Simulation summary

[r²SCAN+rVV10, from the optical spectrum] CaB3C3 [P-62m]: plasma frequency ω_p of the free electrons = 4.50 eV
[G₀W₀@r²SCAN] fergusonite lanthanum niobate [C2/c, #15], start: r²SCAN: minimum over k of E_c(k) − E_v(k) in r2SCAN-based G0W0 = 5.90 eV, E_g,dir − E_g (G0W0 on r2SCAN) = 0.06 eV [experiment: optical gap = 4.35 eV (from a fit that allows for excitons, at an unstated temperature, by diffuse reflectance, on a powder)]
[DFT (r2SCAN)] Suzuki phase Na6CdCl8: high-frequency dielectric constant = 2.51, frequency of the lowest-lying optic mode at the zone centre = 72 cm-1, top of the phonon spectrum at Γ with the LO–TO correction applied = 254 cm-1
[DFT (r2SCAN)] BaSrO2 [I41/amd, #141]: average electron effective mass = 0.53 mₑ
[G₀W₀@r²SCAN (with r²SCAN's spin-orbit coupling added)] KLiHgS2 [I-4m2, #119]: calculated direct bandgap E_g,dir (G0W0 with SOC) = 2.36 eV, calculated energy of the minimum direct gap above E_g in G₀W₀ with SO coupling = 0.00 eV
[DFT (r2SCAN)] GaAl [P-3m1, #164]: calculated E_g = 0.00 eV
[DFT (r2SCAN)] KTeOF3 [P42/n, #86]: volume = 16.7 Å3/atom [experiment: volume = 16.71 Å³/atom (diffraction)]
[phonons alone in PBEsol, at 300 K] Pd2AuIn [I4/mmm, #139]: electron MFP at 300 K = 30.0 nm